First-principles data

Zn2Be2TeSe3 in Pc was studied in DFT (r2SCAN), where its bulk modulus equals 67 GPa.
zinc-blende ZnS in F-43m was studied in DFT (r2SCAN), where its bulk modulus equals 78 GPa. Experimentally, it has a bulk modulus of 77.1 GPa.
Within DFT (PBEsol), Si3N4 (silicon nitride) in C2/m is found to have a bulk modulus of 171 GPa. Experimentally, Si3N4 (P63/m) has a bulk modulus of 270 GPa (equation of state).
GaMo7Si15AsO48 in P1 was studied in r2SCAN+U, where its bulk modulus equals 113 GPa.
NaTbS2 in Fd-3m was studied in DFT (r2SCAN), where its bulk modulus equals 52 GPa.
Pt2CuHg2 in Cmmm was studied in DFT (LDA), where its bulk modulus equals 162 GPa.
Cu2SiSe2S in Cmc21 was studied in r2SCAN+rVV10, where its bulk modulus equals 81 GPa.
BaThSbS in P4/nmm was studied in r2SCAN+rVV10, where its bulk modulus equals 65 GPa.
Within r2SCAN+rVV10, Ba4AsTe2Br in R-3m is found to have a bulk modulus of 26 GPa.
Within DFT (r2SCAN), YbTi8O6 in P2/m is found to have a bulk modulus of 164 GPa.
Mg8Hg3Al2Se12S2 in P-4m2 was studied in r2SCAN+rVV10, where its bulk modulus equals 46 GPa.
Within DFT (r2SCAN), Li3In4N4 in R3m is found to have a bulk modulus of 93 GPa.
Within DFT (r2SCAN), BiIn2O3F3 in P2/c is found to have a bulk modulus of 87 GPa.
Within DFT (r2SCAN), HoCu4Al in Cmmm is found to have a bulk modulus of 121 GPa.
Within r2SCAN+U+rVV10, Ba16SrV7I48 in P-1 is found to have a bulk modulus of 21 GPa.
Within r2SCAN+rVV10, Ca(OH)2 in P-3m1 is found to have a bulk modulus of 43 GPa. Experimentally, Ca(OH)2 (P-3m1) has a bulk modulus of 39.6 GPa (trigonal portlandite (brucite group), single crystal, Brillouin spectroscopy).
Y2Sc4WN8 in C2/m was studied in DFT (r2SCAN), where its bulk modulus equals 185 GPa.
NdCoSi in I4_1md was studied in r2SCAN+rVV10, where its bulk modulus equals 79 GPa.
Within DFT (r2SCAN), BaY3Pt4 in Pmmn is found to have a bulk modulus of 57 GPa.
(NH4)2C4O4 (ammonium squarate) in C2/m was studied in r2SCAN+rVV10, where its bulk modulus equals 30 GPa.
SnGeAs2 in C2/m was studied in r2SCAN+rVV10, where its bulk modulus equals 34 GPa.
Ca4SiTe2 in I-42d was studied in DFT (r2SCAN), where its bulk modulus equals 39 GPa.
Within DFT (r2SCAN), Al4AsP3 in Pmn2_1 is found to have a bulk modulus of 87 GPa.
Rb2BeSiTe2Se2 in Fdd2 was studied in r2SCAN+rVV10, where its bulk modulus equals 15 GPa.
Pd4AgHg3 in Cmmm was studied in DFT (r2SCAN), where its bulk modulus equals 133 GPa.
FeAlB in Cmcm was studied in DFT (r2SCAN), where its bulk modulus equals 180 GPa.
Within DFT (r2SCAN), CaMgSe2 in R-3m is found to have a bulk modulus of 58 GPa.
Li2Mg22N7F25 in P4/mmm was studied in DFT (r2SCAN), where its bulk modulus equals 110 GPa.
Within r2SCAN+rVV10, Nb2PdS6 in C2/m is found to have a bulk modulus of 47 GPa.
Zr3TaN4 in P4/mmm was studied in DFT (r2SCAN), where its bulk modulus equals 281 GPa.
Within DFT (r2SCAN), BaSrZr2Nb2Ge2O2 in P4/nmm is found to have a bulk modulus of 113 GPa.
Within DFT (r2SCAN), Sc2MnAl3 in R-3m is found to have a bulk modulus of 90 GPa.